Computed values

- S₄TaW, two-dimensional crystal, -1.5% uniaxial strain in its plane, at right angles to a shortest lattice vector: GGA-PBE DOS within ~0.2 eV of EF 0.417 states/eV per atom
- SnGeSi6O16 in C2: PBE+D3(BJ) average electron effective mass 0.77 mₑ
- C54 Si₂Ti in Fddd, no. 70, at 16 GPa: GGA-PBEsol calculated electronic band gap 0.00 eV; vs measured: Si2Ti (Fddd) at ambient pressure: band gap = 0 eV (a metal, no gap)
- Nb₄Ru₇Ta₃ in P4mm, no. 99, +2.25% biaxial strain in the (001) plane, other dimensions held: GGA-PBE average nearest-neighbour interatomic distance 2.747 Å, shortest bond length from Ru to its first coordination sphere 2.676 Å, largest Ru–ligand distance in the first coordination shell 3.214 Å
- InAl2Sb3 in P3m1, +1% uniaxial strain along [1-100]: AM05 calculated electronic band gap 0.35 eV
- Mo₂ReS₈W in P3m1, no. 156, -2% biaxial strain in the (0001) plane: optB88-vdW DOS within ~0.4 eV of EF 0.232 states/eV per atom, largest local spin magnetic moment μ_spin 0.000 μB
- ZrW5N6 in C2/m, on the lattice of ZrNb5N6: GGA-PBEsol DOS within ~0.4 eV of EF 0.552 states/eV per atom
- AlBr₆Cr, two-dimensional crystal: HSE magnetic moment per atom 0.38 μB per atom
- BN₆Sc₅ in P3m1, no. 156: PET-MAD-S 1.6 (machine-learned potential) lowest q = 0 optical phonon frequency ν_opt (minus sign if imaginary) -325.2 cm-1
- GaIn₅SSe₅ in P3m1, no. 156, +3% uniaxial strain along [1-100]: PBE+D3(BJ) cell parameter a 4.056 Å, length of lattice vector c 24.33 Å, mass density 5.227 g/cc, average nearest-neighbour interatomic distance 2.618 Å, shortest bond length from Se to its first coordination sphere 2.543 Å, largest Se–ligand distance in the first coordination shell 2.666 Å
- As₅Ga₆Sb in Cm, no. 8: GFN1-xTB (tight binding) modulus of rigidity (Hill average) 28.16 GPa, Young's modulus E in the Hill approximation 72.33 GPa, polycrystalline Poisson's ratio ν (Hill average) 0.284, Vickers hardness HV from an empirical formula 4.252 GPa, polycrystalline longitudinal sound velocity 4.285 km/s, vt (polycrystal) 2.352 km/s
- AlGa₃N₅PSc₂ in P3, no. 143, +3% biaxial strain in the (11-20) plane: GGA-PBEsol hole effective mass mh* harmonically averaged over directions 0.444 mₑ, E_strained − E_unstrained 18.57 meV/atom, average in-plane stress (tensile positive) 7.389 GPa
- HfC in Fm-3m, on the lattice of TaC: PET-OMAD-S (machine-learned potential) incompressibility 390 GPa; vs measured: unstrained HfC (Fm-3m): bulk modulus = 241 GPa (298 K)
- gamma-N₅P₃, at 4 GPa: GGA-PBEsol (remark: without LO-TO splitting) maximum zone-center phonon frequency (no LO-TO splitting) 1165 cm-1
- HfMoN₂ in P6̄m2, no. 187: GGA-PBE lowest q = 0 optical phonon frequency ν_opt (minus sign if imaginary) 84.31 cm-1
- FeAsO4 in Cmcm: GGA-PBEsol cell volume per atom 11.6 Å³ per atom; vs measured: FeAsO4 (P21/c): volume = 12.36 Å³/atom (diffraction)
- C₂SiTi in P6₃mc, no. 186, -3% biaxial strain in the (0001) plane: GGA-PBEsol strain along the (0001) plane normal 2.871 %
- F₆LaLu in P2/m, no. 10, +2.4% uniaxial strain along [010]: SevenNet-l3i5 (machine-learned potential) E_strained − E_unstrained 2.891 meV/atom, uniaxial stress (tension positive) 2.389 GPa
- antiperovskite CFe₃Ga, spins alternating (111) planes: GGA-PBE cell volume per atom 11.0 Å³ per atom
- SnSi4C in P3m1, +0.8% biaxial strain in the (0001) plane: r²SCAN calculated electronic band gap 0.00 eV
- Nb₂W₃ in I4/mmm, no. 139: GGA-PBEsol elastic constant C33 434.5 GPa, elastic constant C44 98.37 GPa, directionally averaged bare plasma frequency 7.315 eV, in-plane Drude plasma frequency 7.569 eV, Drude ħω_p (c-axis component) 6.780 eV, directionally averaged resistivity–mean free path product 7.941 10⁻¹⁶ Ω m²
- HgPbTe₂ in P3m1, no. 156: GGA-PBE hole effective mass mh* harmonically averaged over directions 0.479 mₑ
- N₅Sc₃Y₂ in Immm, no. 71: PET-MAD-S 1.6 (machine-learned potential) modulus of rigidity (Hill average) 136.7 GPa, Young's modulus E in the Hill approximation 322.1 GPa, polycrystalline Poisson's ratio ν (Hill average) 0.178, polycrystalline longitudinal sound velocity 8.362 km/s, vt (polycrystal) 5.233 km/s, Debye temperature (elastic) 734.9 K
- HfSi₂Ti in R3̄m, no. 166: PET-OMAD-S (machine-learned potential) cell volume per atom 17.2 Å³ per atom